First-principles data

| Compound | Symmetry | Case | Theory | Remark | Computed band gap [eV] | expt. |
|---|---|---|---|---|---|---|
| Bi₂Sb₂STe₅ | #10 | +0.5% isotropic strain within the (001) plane | LDA | doubtful: the gap is so narrow that the bands may be crossed or inverted | 0.02 | - |
| C₁₀H₁₀Cl₂CdN₆O₂ | #2 | +2.4% isotropic strain within the (001) plane | HSE06+D3 | - | 3.94 | - |
| NaAgMnH6 | F-43m | - | WC | - | 0.40 | - |
| FeGe2 | I4/mcm | - | SCAN+rVV10 | - | 0.00 | band gap 0 eV (metallic, no gap) |
| Pt₃CuAl₂ | #156 | keeping the Ni₃CuAl₂ lattice | mBEEF | - | 0.00 | - |
| α-Na₂UO₄ | - | - | DD-RSH-CAM | - | 6.02 | - |
| Sc₃Hf₃MnTeSe | #174 | FM ordering | HSE06 | - | 0.00 | - |
| Rh₂Al₂Si | #164 | - | PBEsol | - | 0.00 | - |
| HgZn₃S₄ | #156 | +1% isotropic strain within the (0001) plane | GW (G₀W₀@r2SCAN) | - | 1.93 | - |
| WV2CN2 | I4/mmm | - | PBEsol | - | 0.00 | - |
| Sr₄Ag₆AlGa | #42 | - | HISS | - | 0.00 | - |
| AsOFCl₂ | #14 | P = 1 GPa | mBEEF | - | 3.57 | - |
| Co₃Zn₂B₂ | #65 | - | HISS | doubtful: the cell isn't fully relaxed | 0.00 | - |
| TiFePd₂ | #139 | - | HSE06 | - | 0.00 | - |
| GeSe | #194 | -2.4% isotropic strain within the (101̄0) plane | HSE06 | - | 0.00 | unstrained GeSe (Pnma): band gap 1.2 eV (optical) |
| C₈H₁₈As₂O₄ | #12 | P = 4 GPa | DD-RSH-CAM | - | 7.15 | - |
| C7H4Cl2O | P21 | at 4 GPa | HSE06+D3(BJ) | - | 3.48 | - |
| Rb₂MgMnF₆ | #123 | +0.5% isotropic strain within the (001) plane | DSH | not the ground state | 9.26 | - |
| HfNi₃ | #59 | - | HSE06 | - | 0.00 | - |
| HgInGa4Se8 | P-42m | +0.5% biaxial strain in the (001) plane | HSE06 | - | 0.00 | - |
| Nb₃Si₅C₈ | #156 | - | optPBE-vdW | - | 0.00 | - |
| Hg₃HfSe₂Br₆ | #14 | +2.25% [100]/[010] shear strain | PBEsol | - | 2.13 | - |
| C₇H₈N₄S | #4 | - | rVV10 | - | 2.43 | - |
| MgSn3N4 | I4/mmm | - | r²SCAN | - | 0.00 | - |
| Ir₅Cu₂Ni | #166 | - | PBEsol+DMFT | - | 0.00 | - |
| anatase-type SnO₂ | - | - | TM | - | 1.68 | SnO2 (tetragonal, P42/mnm): band gap 3.6 eV |
| RuCuAl₄ | #12 | - | r2SCAN+rVV10 | - | 0.00 | - |
| Ta₃W₂ | #139 | - | HSE06 | - | 0.00 | - |
| H₄Hg₂P₂BrCl | #25 | - | HSE06+D3(BJ) | - | 3.67 | - |
| La₁₂Sn₃Al | #123 | - | HSE12+SOC | - | 0.00 | - |
| Cs₂NiF₅ | #123 | - | LDA | - | 0.70 | - |
| Ga₂SSeTe | #8 | - | evGW0@r2SCAN | - | 1.93 | - |